Simulation summary

We ran DFT-LDA on C2 Mo1 Ta1 (R-3m, rhombohedral) and found that its volume is 10.3 Å³/atom.
We ran optB88-vdW on 24R-SiC (R3m) (+3% biaxial strain in the (0001) plane, other dimensions held) and found that its theoretical band gap is 1.71 eV. Measurements on unstrained SiC (24R, R3m) find a band gap of 2.73 eV.
We ran GGA-PBE on C2 Nb1 Ta1 (P-6, hexagonal) (+2.25% uniaxial strain along [0001]) and found that its mean transverse strain is -0.834 %.
We ran GGA-PBE on PtPdGeSi (Pmn21) (+2% uniaxial strain along [001]) and found that its density of states within about 0.2 eV of the Fermi level is 0.258 states/eV per atom, its energy relative to the unstrained cell is 2.568 meV/atom and its uniaxial stress, positive in tension is 2.548 GPa.
When Cd1 Mg1 Te3 Zn1 (P3m1, trigonal) is calculated with GGA-PBE, the lattice constant a is 4.547 Å, the lattice constant c is 22.37 Å, the density is 4.849 g/cm³ and the mean distance to the nearest neighbour is 2.756 Å.
When a sheet of Ge2MoCrTe6 (-2% biaxial strain in its plane) is calculated with GGA-PBEsol, the density of states within about 0.2 eV of the Fermi level is 0.288 states/eV per atom, the spin polarisation near the Fermi level is 11.05 % and the largest spin moment on one atom is 3.167 μB.
We ran GGA-PBEsol on Cu1 Ni1 V1 (Imm2, orthorhombic) (-3% uniaxial strain along [001]) (remark: doubtful: the k-mesh, or the interpolation on it, may be too coarse) and found that its density of states at the Fermi level is 0.690 states/eV per atom.
We ran rev-vdW-DF2 on CaSnO3 (R-3) (+1% uniaxial strain along [0001]) and found that its volume is 13.9 Å³/atom. In the lab, unstrained CaSnO3 (R-3) shows a volume of 13.29 Å³/atom (diffraction).
We ran WC on Al1 N4 Sc1 Y2 (I4/mmm, tetragonal) (remark: doubtful) and found that its mean electron effective mass is 0.24 m_e.
We ran PBE+D3(BJ) on InAlO3 (R32) (remark: doubtful: it includes the strain energy of another functional's geometry) and found that its formation energy is -2.24 eV/atom.
When Co1 Fe1 Ni1 Pd1 (Pmmm, orthorhombic) (-1.5% uniaxial strain along [010]) is calculated with r²SCAN, the net magnetic moment is 1.45 μB/atom. In the lab, unstrained Co1 Fe1 Ni1 Pd1 (alloy, Fm-3m) shows a saturation moment per atom of 1.453 μB (50 K, isothermal magnetization).
We ran HSE06@PBE on Al2 Ga1 In3 N6 (P3m1, trigonal) and found that its theoretical band gap is 1.32 eV.